We ran r²SCAN on Ba3HfTi2O9 [Amm2] (-1.5% biaxial strain in the (010) plane) and found that its volume per atom is 13.3 Å³/atom.

When AlSn2TaO6 [Fm-3m] is calculated with PBEsol, the electron effective mass is 0.23 m₀.

We ran AM05 on Pt₃Ni [No. 123] (+1.6% [001] uniaxial strain) and found that its net magnetization is 0.39 μ_B/atom.

When β-InSe [P63/mmc] is calculated with DD-r2SCANH, the calculated direct gap E_g,dir is 1.556 eV. As measured, it has a band gap of 1.34 eV (as the energy of the lowest free exciton, at 17 K, by optical absorption, on a single crystal).

When ScFeCr₂O₆ [No. 146] is calculated with MS-PBEl (remark: not the ground state), the calculated bandgap is 0.88 eV.

When Na₂SiAsP [No. 46] is calculated with HSE06, the calculated direct gap E_g,dir is 1.864 eV and the m_h* (harmonic average over directions) is 1.089 m₀.

We ran r²SCAN on Fe2In3 [P-3m1] and found that its net magnetization is 0.98 μ_B/atom.

We ran SevenNet-0 (machine-learned potential) on Al₄Zr₂C₅ [No. 166] (+0.5% [11̄00] uniaxial strain) and found that its volume per atom is 12.2 Å³/atom. Experiment gives unstrained Al4Zr2C5 (R3m) a volume of 11.86 Å³/atom (diffraction).

When Sc₂FeAl₄Ga₂ [No. 139] is calculated with SevenNet-l3i5 (machine-learned potential), the volume per atom is 17.2 Å³/atom.

We ran r2SCAN-L on Ca₄RhIn₃ [No. 25] and found that its mean density of states in a window of roughly ±0.2 eV centred on E_F is 0.516 states/eV per atom.

When Cu₂ZnCdGa₂S₆ [No. 1] ((001) in-plane biaxial strain of +2.4%) is calculated with HSE06 (remark: doubtful: two programs disagree under PBEsol), the E_strained − E_unstrained is 10.29 meV atom⁻¹.

When AgBaOH [No. 129] is calculated with HSE06 (remark: doubtful: it includes the strain energy of another functional's geometry), the ΔH_f is -1.14 eV/atom.